First-principles data

Within HSEsol, Ca3BN3 in P4/mmm is found to have an atomic volume of 14.3 Å³ per atom. In the lab, it shows a volume of 14.78 Å³/atom (diffraction).
Within HSE06+D3, rhombohedral LaHBr2 in #160 is found to have a min. optical phonon freq. at Γ (imag. as negative) of 94.46 1/cm.